Calculated properties

With PBE, we obtain for Cu3In2AlO6 (C2/m) (+3% uniaxial strain along [001]) a theoretical minimum direct band gap of 1.124 eV.
Calculations on AlKNa2F6 (Fm-3m) with HSE06@PBE yield a theoretical minimum direct band gap of 7.500 eV.
With HSEsol, we obtain for HfSc6MgO12 (C2) a theoretical minimum direct band gap of 5.430 eV.
With HSE06@PBE, we obtain for alpha-MoTe2 ((0001) in-plane biaxial strain of +4.5%, no out-of-plane cell relaxation) a theoretical minimum direct band gap of 1.202 eV. In the lab, MoTe2 (P63/mmc) shows a smallest direct gap of 1.06 eV (roughly, as the A exciton's energy, at an unstated temperature, by spectroscopic ellipsometry, on exfoliated multilayer flakes).
With PBEsol, we obtain for Al3GaB2N6 (P3m1) (at 4 GPa) a theoretical minimum direct band gap of 3.632 eV.
Calculations on BaSrTi2O6 (P4/mmm) with HSE06 yield a theoretical minimum direct band gap of 3.391 eV. As measured, BaSrTi2O6 (alloy, Pm-3m) has a smallest direct gap of 3.96 eV (film, optical transmittance).
Calculations on SrCsCl3 (Cm) (+1.5% axial strain along [100] at fixed cross-section) with PBE0@PBE yield a theoretical minimum direct band gap of 7.315 eV.
With PBE0@PBE, we obtain for ZrGa2BaO6 (P4/mmm) a theoretical minimum direct band gap of 4.826 eV.
Calculations on PbSb2O6-type SrSb2O6 (P-31m) with HSE06 yield a theoretical minimum direct band gap of 4.905 eV.
With LDA, we obtain for GeHfO3 (Pm-3m) a theoretical minimum direct band gap of 1.754 eV.
With PBE0@PBE, we obtain for a sheet of GaSe (+0.8% biaxial strain in its plane) a theoretical minimum direct band gap of 3.548 eV.
Calculations on InScN2 (C2/m) (+1.6% strain applied along the [001] axis) with PBEsol yield a theoretical minimum direct band gap of 1.177 eV.
Calculations on GaAl3Sb4 (P-43m) (+1% (001) biaxial strain) with PBE yield a theoretical minimum direct band gap of 0.522 eV.
With PBEsol0, we obtain for Sc2CaSi2O8 (P-3c1) (lattice fixed to that of CaGa2Si2O8) a theoretical minimum direct band gap of 7.215 eV.
Calculations on B2NP (R3m) with WC yield a theoretical minimum direct band gap of 1.326 eV.
With GW (G0W0 from PBE), we obtain for rock-salt CsCl (Fm-3m) (-1% uniaxial strain along [111]) a theoretical minimum direct band gap of 7.656 eV. Experiment gives unstrained CsCl (Pm-3m) a band gap of 8.3 eV.
Calculations on Na3AsP2H18 (P-3m1) (+0.75% (10-10) biaxial strain) with HSE06 yield a theoretical minimum direct band gap of 1.498 eV.
Calculations on PbSrRb2Br6 (P2_1/c) with PBE yield a theoretical minimum direct band gap of 2.608 eV.
Calculations on Zn4CdS4Se (R3m) (-0.75% (0001) biaxial strain) with PBEsol yield a theoretical minimum direct band gap of 1.349 eV.
Calculations on B3AlN4 (P-43m) with PBEsol yield a theoretical minimum direct band gap of 3.434 eV.
Calculations on Pb2MgSe2Te (Imm2) with PBE0@PBE yield a theoretical minimum direct band gap of 1.894 eV.
With HSE06@PBE, we obtain for Ge3Si3N8 (Pm) a theoretical minimum direct band gap of 4.906 eV.
Calculations on 4H-ZnSe (P6_3mc) with HSE06@PBE yield a theoretical minimum direct band gap of 2.150 eV. As measured, ZnSe (cubic, F-43m) has a band gap of 2.67 eV (300 K).
Calculations on BiNaS2 (R-3m) with HSE06@PBE yield a theoretical minimum direct band gap of 2.252 eV. Experiment gives BiNaS2 (alloy, Fm-3m) a band gap of 1.4 eV (nanostructure, optical absorption).